First-principles data

rev-vdW-DF2 run on PtIr2Cu in P4/mmm (remark: doubtful) finished: density of states within about 0.2 eV of the Fermi level = 1.247 states/eV per atom, mean Fermi velocity = 3.462 10⁵ m/s
HSE06 run on Ga5Al2SbAs6 in R3m finished: volume = 23.7 Å³ per atom
r2SCAN run on Lu2ScBiO6 in R3 (remark: without LO-TO splitting) finished: highest zone-center phonon = 610 cm⁻¹
HSE06 run on Ti₂Ni in I4/mmm finished: volume = 14.4 Å³ per atom; vs experiment: Ti2Ni (Fd-3m): volume 14.94 Å³/atom (diffraction)